{"formula": "Li2NbBiO6", "sg": "R3", "case": "+2% uniaxial strain along [0001]", "xc": "DFT-LDA", "V/N [Å^3/atom]": 11.5}
{"formula": "Mg2 O4 Si1", "sg": "#164", "case": "initialized in the C2/m phase", "xc": "HSE06@PBE", "theoretical direct band gap [eV]": 6.639, "observed": "Mg2 O4 Si1 (forsterite, Pnma): band gap = 8.4 eV (single crystal)"}
{"formula": "As2 Ga2 In1 Sb1", "sg": "#44", "case": "(001) in-plane biaxial strain of -1%", "xc": "PET-OMat-S (machine-learned potential)", "remark": "without LO-TO splitting", "top zone-centre optical mode [1/cm]": 243}
{"formula": "tin oxide (SnO)", "case": "sheet, isotropic in-plane strain of +2%", "xc": "SevenNet-0 (machine-learned potential)", "ΔE vs. the undeformed cell [meV per atom]": 6.178, "mean in-plane 2D stress (positive = tensile) [N/m]": 1.263}
{"formula": "Li2H6SeSO10", "sg": "P1", "xc": "DFT (PBEsol)", "Hill shear modulus [GPa]": 9.05, "isotropic Young's modulus in the Voigt–Reuss–Hill (VRH) scheme [GPa]": 23.23, "polycrystalline Poisson's ratio ν (Hill average)": 0.283, "longitudinal wave velocity of the polycrystalline aggregate [km s⁻¹]": 3.495, "transverse elastic wave velocity in the polycrystal [km s⁻¹]": 1.922, "Debye temperature from elastic constants [K]": 297.5}
{"formula": "Ge5 Si4 Zr1", "sg": "#119", "xc": "DFT (PBEsol)", "DOS within ~0.2 eV of EF [states/eV per atom]": 0.271}
{"formula": "Ge2 Sb1 Te5 V1", "sg": "#156", "case": "(0001) in-plane biaxial strain of -0.8%", "xc": "DFT (r2SCAN)", "DOS within ~0.2 eV of EF [states/eV per atom]": 0.391, "near-EF spin polarization [%]": 85.22, "max. atomic spin moment ms [Bohr magnetons]": 2.309}
{"formula": "Fe6CoPd intermetallic", "sg": "#38", "case": "sheared by +1.5% between the [100] and [010] axes", "xc": "DFT (PBEsol)", "average nearest-neighbor distance ⟨dNN⟩ [Å]": 2.433, "smallest first-neighbour distance of palladium [Å]": 2.477, "maximum first-shell Pd–neighbour separation r_max [Å]": 2.885}
{"formula": "MgAl", "sg": "R-3m", "case": "-3% uniaxial strain along [1-100], other dimensions held", "xc": "DFT (PBE)", "DOS within ~0.2 eV of EF [states/eV per atom]": 0.396, "mean carrier speed at the Fermi energy [10⁵ m/s]": 12.33, "ΔE vs. the undeformed cell [meV per atom]": 5.171, "σ (uniaxial, tension positive) [GPa]": -2.981}
{"formula": "Al1 Cd3 Ga1 O8 Sn1", "sg": "#8", "case": "(010) in-plane biaxial strain of -1%", "xc": "HSE06@PBE", "theoretical direct band gap [eV]": 2.203}
{"formula": "lead bismuth tin oxide (PbBi2SnO6)", "sg": "#146", "case": "(10-10) in-plane biaxial strain of -1%", "xc": "DFT-LDA", "cell length c [Å]": 14.52, "theoretical density [g/cm³]": 9.317, "average nearest-neighbor distance ⟨dNN⟩ [Å]": 2.159, "smallest first-neighbour distance of tin [Å]": 2.060, "maximum first-shell Sn–neighbour separation r_max [Å]": 2.130, "εzz (z normal to the (10-10) plane) [%]": 1.248}
{"formula": "wurtzite AlN", "sg": "#186", "case": "[11-20] axis strained uniaxially by +3.6%", "xc": "DFT (PBE)", "remark": "without LO-TO splitting", "top zone-centre optical mode [1/cm]": 698, "observed": "AlN (F-43m): highest zone-centre phonon = 646 cm⁻¹ (film, infrared spectroscopic ellipsometry)"}